Calculated properties

| crystal | space group | system | theory | remark | result | lab value |
|---|---|---|---|---|---|---|
| L12 Au₃Cu | - | - | WC | doubtful | density of states N(E) averaged over approximately EF ± 0.2 eV 0.332 states/eV per atom | - |
| Bi1 O4 S4 Sc1 Ta2 | - | free-standing 2D crystal | HSE06 | - | calculated Eg 2.76 eV | - |
| C1 Mg6 N1 Zn2 | P4/mmm | +0.8% (100) biaxial strain | PBE+D3 | - | density of states N(E) averaged over approximately EF ± 0.2 eV 0.330 states/eV per atom | - |
| Al2 As1 B2 N3 | Pmm2 | in the unit cell of Al₂B₂N₃P | LDA | - | electron effective mass 0.31 m_e | - |
| chalcopyrite magnesium silicon phosphide | - | uniaxial [001] strain of +1.6% | MACE-MPA-0 (machine-learned potential) | - | E_strained − E_unstrained 0.654 meV atom⁻¹; σ_uniaxial (tensile > 0) 0.645 GPa | - |
| C8 Si7 Ta1 | R3m | - | PET-MAD-S 1.6 (machine-learned potential) | - | volume 10.8 Å^3/atom | - |
| Fe3 Ni5 Pt4 | Amm2 | +4.5% equibiaxial strain in (010), other strain components zero | PBEsol | doubtful: the average over energy may be far from the value at the Fermi level itself, and can even change the other way | density of states N(E) averaged over approximately EF ± 0.4 eV 0.987 states/eV per atom | - |
| pyrochlore La2Ti2O7 | Fd-3m | - | r²SCAN | - | calculated minimum direct energy gap 3.290 eV | La2Ti2O7 (P21): optical gap = 4.0 eV |
| aluminum nitride (AlN) | - | +2% (0001) biaxial strain | r2SCAN+D4 | - | calculated Eg 4.52 eV | unstrained AlN (wurtzite, P63mc): band gap = 6.2 eV (300 K, direct) |
| SnGeSi4N8 | Pm | -3% biaxial strain in the (001) plane, other dimensions held | GFN1-xTB (tight binding) | doubtful | directionally averaged hole effective mass (harmonic mean) 4.974 m_e | - |
| sulvanite Cu3NbS4 | P-43m | - | LDA | - | volume 19.4 Å^3/atom | volume = 20.80 Å³/atom (294 K, diffraction) |
| cubic cesium tin chloride | - | - | PET-OMat-S (machine-learned potential) | - | volume 35.8 Å^3/atom | volume = 33.35 Å³/atom (diffraction) |